Simulation summary

r2SCAN run on Gd2SiO5 (P21/c) finished: specific heat capacity at 300 K = 0.352 J g⁻¹ K⁻¹
r2SCAN+U run on BaMn2O3 (barium manganese oxide) (Immm) finished: heat capacity per unit mass at constant volume and 298 K = 0.440 J g⁻¹ K⁻¹
r2SCAN run on BaNb2N4 (barium niobium nitride) (Cc) finished: wavenumber of the highest-lying longitudinal polar phonon = 927 1/cm
r2SCAN with spin–orbit coupling run on In4CuSbS8 (R3m) (remark: The undoped crystal's own electrons and holes change the coefficient by 10 μV/K or more up to 10²⁰ per cm³ at 300 K, up to 10²⁰ at 600 K and up to 10²¹ at 900 K, and the second set's often at heavier doping and lower temperature too. Those values, of which some even have their sign reversed, hang on the gap, and on giving electrons and holes the same relaxation time. r2SCAN usually makes a gap too narrow. HSE06 gives these bands a gap of 0.36 eV) finished: intrinsic electron or hole concentration at 300 K = 9.5e+18 cm⁻³, intrinsic electron or hole concentration at 600 K = 3e+19 cm⁻³, intrinsic electron or hole concentration at 900 K = 5.6e+19 cm⁻³
r2SCAN with spin–orbit coupling run on Cu2GaAlS4 (I-42m), electrons finished: Seebeck coefficient α for a doping density of 1e+18/cm³ at 300 K = -315 uV/K, Seebeck coefficient α for a doping density of 1e+19/cm³ at 300 K = -138 uV/K, Seebeck coefficient α for a doping density of 1e+20/cm³ at 300 K = -47 uV/K
HSE06 with spin–orbit coupling run on MgCaBaAsP (Cmc21), mobile holes (h⁺) finished: Seebeck coefficient α for a doping density of 1e+18/cm³ at 900 K = 606 uV/K, Seebeck coefficient α for a doping density of 1e+19/cm³ at 900 K = 410 uV/K, Seebeck coefficient α for a doping density of 1e+20/cm³ at 900 K = 223 uV/K, Seebeck coefficient α for a doping density of 1e+21/cm³ at 900 K = 85 uV/K
HSE06 with spin–orbit coupling run on SrCuInS3 (strontium copper indium sulfide) (P21/m) finished: intrinsic electron or hole concentration at 900 K = 3e+15 cm⁻³
r2SCAN run on intermetallic SrPtIn (Pnma) (remark: without LO-TO splitting) finished: ω_max(Γ) = 154 1/cm
r2SCAN run on CdBeS2 (cadmium beryllium sulfide) (I-42d) finished: Cd RMS displacement per axis at 298 K = 0.108 angstrom, Be RMS displacement per axis at 298 K = 0.096 angstrom, S RMS displacement per axis at 298 K = 0.088 angstrom
r2SCAN+rVV10 run on Ba3Te2Se (P-3m1), at 300 kelvin finished: 50% thermal conductivity accumulation frequency at 100 nm grain size = 55 1/cm, 90% thermal conductivity accumulation frequency at 100 nm grain size = 88 1/cm
r2SCAN with spin–orbit coupling run on MgZn3S4 (P-43m), holes finished: Seebeck coefficient α for a doping density of 1e+18/cm³ at 600 K = 710 uV/K, Seebeck coefficient α for a doping density of 1e+19/cm³ at 600 K = 512 uV/K, Seebeck coefficient α for a doping density of 1e+20/cm³ at 600 K = 317 uV/K, Seebeck coefficient α for a doping density of 1e+21/cm³ at 600 K = 140 uV/K
r2SCAN with spin–orbit coupling run on ordered Mg0.5Zn0.5Se (P-4m2), mobile holes (h⁺) finished: Seebeck coefficient α for a doping density of 1e+18/cm³ at 600 K = 655 uV/K, Seebeck coefficient α for a doping density of 1e+19/cm³ at 600 K = 458 uV/K, Seebeck coefficient α for a doping density of 1e+20/cm³ at 600 K = 266 uV/K, Seebeck coefficient α for a doping density of 1e+21/cm³ at 600 K = 114 uV/K
r2SCAN run on Nd2O2Se (P-3m1) finished: static dielectric constant ε0 = 13.7
r2SCAN+rVV10 run on ordered Ba0.5Ca0.5As (P-6m2), at 600 kelvin finished: median mean free path of heat-carrying phonons = 16 nm, median group velocity of heat-carrying phonons = 2.1 km/s, median τph (heat carriers) = 6.8 ps
r2SCAN run on BaSrZnN2 (barium strontium zinc nitride) (I4mm) finished: stiffness coefficient c11 = 103 GPa, stiffness coefficient c12 = 29.9 GPa, stiffness coefficient c13 = 43.5 GPa, stiffness coefficient c33 = 147 GPa, stiffness coefficient c44 = 17.9 GPa, stiffness coefficient c66 = 41.4 GPa
r2SCAN+rVV10 and r2SCAN run on chalcopyrite GaAgSe2 (I-42d) finished: stiffness coefficient c11 = 80.0 GPa, stiffness coefficient c12 = 54.9 GPa, stiffness coefficient c13 = 53.9 GPa, stiffness coefficient c33 = 68.4 GPa, stiffness coefficient c44 = 13.9 GPa, stiffness coefficient c66 = 26.4 GPa [measured: C11 80.1 GPa (inelastic neutron scattering), C12 51.6 GPa (inelastic neutron scattering), C13 52.6 GPa (inelastic neutron scattering), C33 70.7 GPa (inelastic neutron scattering), C44 21.2 GPa (inelastic neutron scattering), C66 24.7 GPa (inelastic neutron scattering)]
r2SCAN run on SrTm2O4 (strontium thulium oxide) (Pnma) finished: wavenumber of the highest-lying longitudinal polar phonon = 630 1/cm
r2SCAN run on L21 AlVFe2 finished: Fe RMS displacement per axis at 0 K = 0.035 angstrom, V RMS displacement per axis at 0 K = 0.037 angstrom, Al RMS displacement per axis at 0 K = 0.043 angstrom
HSE06 with spin–orbit coupling run on AuInO2 (gold indium oxide) (R-3m) finished: intrinsic electron or hole concentration at 600 K = 1.1e+16 cm⁻³, intrinsic electron or hole concentration at 900 K = 4.7e+17 cm⁻³
r2SCAN+U run on Sr2AlWO6 (strontium aluminum tungsten oxide) (I4/mmm) finished: E_hull = 15 meV/atom, D_calc = 6.84 g/cm^3
HSE06 with spin–orbit coupling run on ScI3 (scandium iodide) (R-3), mobile holes (h⁺) finished: Seebeck coefficient α for a doping density of 1e+18/cm³ at 600 K = 629 uV/K, Seebeck coefficient α for a doping density of 1e+19/cm³ at 600 K = 431 uV/K, Seebeck coefficient α for a doping density of 1e+20/cm³ at 600 K = 238 uV/K, Seebeck coefficient α for a doping density of 1e+21/cm³ at 600 K = 77 uV/K
r2SCAN with spin–orbit coupling run on Sr4Al6O12(SO4) (I-43m), holes finished: Seebeck coefficient α for a doping density of 1e+18/cm³ at 300 K = 579 uV/K, Seebeck coefficient α for a doping density of 1e+19/cm³ at 300 K = 382 uV/K, Seebeck coefficient α for a doping density of 1e+20/cm³ at 300 K = 194 uV/K, Seebeck coefficient α for a doping density of 1e+21/cm³ at 300 K = 62 uV/K
r2SCAN+U run on SrV2F6 (P-31m) finished: vibrational free energy at 50 K = 47 meV/atom, vibrational free energy at 100 K = 45 meV/atom, vibrational free energy at 200 K = 32 meV/atom, vibrational free energy at 298 K = 9 meV/atom, vibrational free energy at 600 K = -99 meV/atom, vibrational free energy at 1000 K = -300 meV/atom
r2SCAN+rVV10 run on Mg3TeSe2 (Cc), at 300 kelvin finished: 50% thermal conductivity accumulation frequency = 38 1/cm, 90% thermal conductivity accumulation frequency = 91 1/cm
r2SCAN+rVV10 run on YSbSe3 (P21/m), at 300 kelvin finished: 50% thermal conductivity accumulation frequency at 100 nm grain size = 44 1/cm, 90% thermal conductivity accumulation frequency at 100 nm grain size = 111 1/cm
r2SCAN+U and HSE06 run on bavsiite (VBaSi2O7) finished: electronic dielectric constant = 3.04, ionic part of the relative permittivity = 7.80, index of refraction (n) = 1.74, birefringence Δn = 0.017, reflectance in the transparent region below the gap = 0.073, αe = 13.8 Å³ per formula unit [measured: VBaSi2O7 (suzukiite): refractive index 1.739 (at 589 nm, single value)]
r2SCAN run on Ba3GaN3 (barium gallium nitride) (P63/m), at 600 kelvin finished: 50% thermal conductivity accumulation frequency = 36 1/cm, 90% thermal conductivity accumulation frequency = 189 1/cm
r2SCAN run on BaZnO2 (barium zinc oxide) (P3121) finished: vibrational free energy at 50 K = 45 meV/atom, vibrational free energy at 100 K = 42 meV/atom, vibrational free energy at 200 K = 26 meV/atom, vibrational free energy at 298 K = 1 meV/atom, vibrational free energy at 600 K = -116 meV/atom, vibrational free energy at 1000 K = -328 meV/atom
r2SCAN run on Ca2OTe (P4/nmm), at 300 kelvin finished: lattice thermal conductivity κL = 5.1 W/m-K, monoisotopic lattice thermal conductivity = 5.2 W/m-K, lattice thermal conductivity of a polycrystal with 100 nm grains = 3.9 W/m-K, lattice heat diffusivity = 3.1 mm²/s, isochoric heat capacity Cv = 1.64 MJ/(m³ K), heat-capacity-weighted anharmonic phonon linewidth as a percentage of frequency = 2.2
r2SCAN run on Th3P4 (thorium phosphide) (I-43d) finished: directionally averaged high-frequency permittivity = 18.74
r2SCAN run on CuMnGaSe3 (copper manganese gallium selenide) (Cm), at 300 kelvin finished: κL ∥ a (within one 100 nm grain) = 2.4 W/m-K, κL along b in a single 100 nm grain = 3.4 W/m-K, lattice thermal conductivity along the c axis within a single 100 nm grain = 2.4 W/m-K
r2SCAN and r2SCAN+rVV10 run on CaGa2Te4 (I422) finished: wavenumber of the highest-lying longitudinal polar phonon = 224 1/cm